According to r²SCAN+rVV10, La-doped wurtzite Al₀.₇₅Sc₀.₂₅N with La on 8.33% of cation sites ((0001) epitaxial film, +2% biaxial strain, alloy modeled by one Al₃₂Sc₁₂La₄N₄₈ SQS) (remark: not checked against measurements) has a unit-cell parameter a of 3.358 angstrom and a unit-cell dimension along the c axis of 4.985 angstrom.
Experimentally, Al3Zr (Pm-3m) has a = 4.05 Å (L1_2, precipitate in Al-Li alloys). At the RPBE level, L12 Al₃Zr (Pm-3m) shows an a-axis lattice constant of 4.132 angstrom.
In the lab, ScAg (Pm-3m) shows a = 3.412 Å (diffraction). At the DFT-r2SCAN level, CsCl-type ScAg shows an a-axis lattice constant of 3.4156 angstrom.
Experimentally, GaAs (zincblende, F-43m) at ambient pressure has a = 5.65 Å (298 K). At the DFT-r2SCAN level, GaAs (F-43m) (hydrostatic pressure fixed at 4 GPa) shows an a-axis lattice constant of 5.577 angstrom.
According to DFT-PBEsol, perovskite SrTiO3 with 2 Ga for Ti and 1 O vacancy in 4 formula units (lowest arrangement found, stress-free, space group Amm2, pseudocubic axes a ≤ b ≤ c) (remark: not checked against measurements) has a cell parameter a of 3.862 angstrom, a unit cell parameter b of 3.905 angstrom, a length of lattice vector c of 3.945 angstrom, a formula-unit volume of 59.50 Å3 and a mean interoctahedral B–X–B bond angle of 169.3 degrees.
According to DFT-PBEsol, perovskite-phase SrTiO₃ with 2 scandium substituted for titanium and 1 oxygen vacancy for every 4 formula units (minimum-energy configuration among those sampled, fully optimized, Cm symmetry, a ≤ b ≤ c in pseudocubic notation) (remark: not checked against measurements) has a cell parameter a of 3.929 angstrom, a unit cell parameter b of 3.996 angstrom, a length of lattice vector c of 4.024 angstrom, a formula-unit volume of 63.18 Å3, a mean interoctahedral B–X–B bond angle of 162.1 degrees and a largest departure of a unit-cell angle from 90° of 1.3 degrees.
At the DFT (LDA) level, rutile TiO2 with 1 Al for Ti and 1 F for O in 8 formula units (lowest arrangement found, (110) film at +2% biaxial strain, space group P1, the ideal rutile cell's axes a ≤ b) (remark: not checked against measurements) shows a cell parameter a of 4.557 angstrom, a unit cell parameter b of 4.561 angstrom, a length of lattice vector c of 2.973 angstrom, a formula-unit volume of 30.89 Å3 and a largest departure of a unit-cell angle from 90° of 1.0 degrees.
At the DFT-PBEsol level, zirconium-doped wurtzite AlN (6.25% of the cation sites) with 2.08% compensating cation vacancies ((0001) epitaxial film, -2% biaxial strain, alloy modeled by one Al₄₄Zr₃N₄₈ SQS) (remark: not checked against measurements) shows a unit-cell parameter a of 3.095 angstrom and a unit-cell dimension along the c axis of 5.034 angstrom.
According to DFT (LDA), anatase TiO₂ co-doped with 1 Sc substituting for Ti and 1 interstitial Li per 8 formula units (lowest arrangement found, stress-free, space group Cmm2, the ideal anatase cell's axes a ≤ b) (remark: not checked against measurements; functionals give different space groups) has a cell parameter a of 3.785 angstrom, a unit cell parameter b of 3.817 angstrom, a length of lattice vector c of 9.413 angstrom and a formula-unit volume of 34.01 Å3.
According to DFT-HSE06, polar orthorhombic (Pca21) ZrO2 with N on 1.56% of the anion sites and F on 1.56% of the anion sites (stress-free, Zr32O62NF cell) (remark: not checked against measurements) has a unit-cell parameter a of 5.269 angstrom, a b-axis lattice parameter of 5.061 angstrom and a unit-cell dimension along the c axis of 5.091 angstrom.
At the DFT-r2SCAN level, Ga-doped wurtzite Al₀.₇₅Sc₀.₂₅N with Ga on 16.7% of cation sites ((0001) epitaxial film, -3% biaxial strain, alloy modeled by one Al₂₈Sc₁₂Ga₈N₄₈ SQS) (remark: not checked against measurements) shows a unit-cell parameter a of 3.134 angstrom and a unit-cell dimension along the c axis of 5.199 angstrom.
According to DFT (LDA), anatase TiO2 with 1 In for Ti and 1 Sb for Ti in 8 formula units (lowest arrangement found, stress-free, space group P1, the ideal anatase cell's axes a ≤ b) (remark: not checked against measurements) has a cell parameter a of 3.774 angstrom, a unit cell parameter b of 3.797 angstrom, a length of lattice vector c of 9.805 angstrom, a formula-unit volume of 35.13 Å3 and a largest departure of a unit-cell angle from 90° of 0.1 degrees.
According to r²SCAN+rVV10, the perovskite polymorph of BaSnO₃ ((001) film at +3% biaxial strain, space group Fmmm, pseudocubic axes a ≤ b) (remark: not checked against measurements; its symmetry isn't settled) has a cell parameter a of 4.245 angstrom, a unit cell parameter b of 4.245 angstrom, a length of lattice vector c of 4.051 angstrom, a formula-unit volume of 72.99 Å3 and a mean interoctahedral B–X–B bond angle of 177.9 degrees.
According to DFT (LDA), B3 (zinc blende) GaN containing 12.5 at.% substitutional Mg (cation-site basis) and 4.17% compensating V_N (N-site basis) (stress-free, Ga₄₂Mg₆N₄₆ SQS supercell, one configuration) (remark: not checked against measurements) has a unit-cell parameter a of 4.500 angstrom.
According to r²SCAN+rVV10, TiO₂ with a rutile-type crystal structure ((101) film at +1% biaxial strain, space group P1, the ideal rutile cell's axes) (remark: not checked against measurements; its symmetry isn't settled) has a cell parameter a of 4.609 angstrom, a unit cell parameter b of 4.630 angstrom, a length of lattice vector c of 2.945 angstrom, a formula-unit volume of 31.41 Å3 and a largest departure of a unit-cell angle from 90° of 0.8 degrees.
According to DFT-r2SCAN, Mg-doped wurtzite ZnO with Mg on 16.7% of cation sites ((0001) epitaxial film, -1% biaxial strain, alloy modeled by one Zn₄₀Mg₈O₄₈ SQS) (remark: not checked against measurements) has a unit-cell parameter a of 3.208 angstrom and a unit-cell dimension along the c axis of 5.247 angstrom.
At the DFT-HSE06 level, Sc-doped wurtzite AlN with Sc on 25% of cation sites (stress-free, Al₃₆Sc₁₂N₄₈ SQS supercell, one configuration) shows a unit-cell parameter a of 3.222 angstrom and a unit-cell dimension along the c axis of 4.995 angstrom.
At the DFT (LDA) level, anatase TiO₂ co-doped with 1 Zn substituting for Ti and 2 interstitial H per 8 formula units (most stable configuration found, fully relaxed cell, P1 symmetry, ideal anatase axes with a ≤ b) (remark: not checked against measurements) shows a cell parameter a of 3.722 angstrom, a unit cell parameter b of 3.723 angstrom, a length of lattice vector c of 9.625 angstrom, a formula-unit volume of 33.34 Å3 and a largest departure of a unit-cell angle from 90° of 0.3 degrees.
At the r²SCAN+rVV10 level, Ca-alloyed RP Sr₄Ti₃O₁₀ (4 Sr → Ca per 2 f.u.) (lowest arrangement found, stress-free, space group Aea2, the ideal Ruddlesden-Popper cell's axes a ≤ b) (remark: not checked against measurements; the Ruddlesden-Popper cell can't hold tilts that may lower it) shows a cell parameter a of 3.884 angstrom, a unit cell parameter b of 3.884 angstrom, a length of lattice vector c of 27.114 angstrom, a formula-unit volume of 204.52 Å3, a mean interoctahedral B–X–B bond angle of 169.1 degrees and a largest departure of a unit-cell angle from 90° of 0.4 degrees.
When NbS (P63/mmc) is measured, a = 3.32, c = 6.46 Å (NiAs type, 298 K). According to DFT-r2SCAN, NiAs-type NbS (remark: the lattice has imaginary phonons at 295 K in one or more functionals) has an a-axis lattice constant of 3.298 angstrom and a length of lattice vector c of 6.629 angstrom.
According to DFT (LDA), Gd-doped wurtzite Al₀.₈₃Sc₀.₁₇N with Gd on 8.33% of cation sites (stress-free, Al₃₆Sc₈Gd₄N₄₈ SQS supercell, one configuration) (remark: not checked against measurements) has a unit-cell parameter a of 3.228 angstrom and a unit-cell dimension along the c axis of 4.995 angstrom.
At the DFT-PBEsol level, planar-constrained hexagonal h-GaN with 33.3% of the cations replaced by Zn and 16.7% by Nb (stress-free, Ga₂₄Zn₁₆Nb₈N₄₈ SQS supercell, one configuration) (remark: not checked against measurements) shows a unit-cell parameter a of 3.375 angstrom and a unit-cell dimension along the c axis of 4.703 angstrom.
At the DFT-PBEsol level, anatase TiO₂:Sr (1 Sr replacing Ti, 1 O vacancy, 16-formula-unit cell) (most stable configuration found, fully relaxed, Pm symmetry, ideal anatase axes, a ≤ b) (remark: not checked against measurements) shows a cell parameter a of 3.754 angstrom, a unit cell parameter b of 3.785 angstrom, a length of lattice vector c of 10.026 angstrom, a formula-unit volume of 35.61 Å3 and a largest departure of a unit-cell angle from 90° of 0.3 degrees.
At the DFT (LDA) level, cubic zinc-blende Al₀.₆₇Sc₀.₃₃N with 25% of the cations substituted by Ga (stress-free, Al₂₀Sc₁₆Ga₁₂N₄₈ SQS supercell, one configuration) shows a unit-cell parameter a of 4.524 angstrom.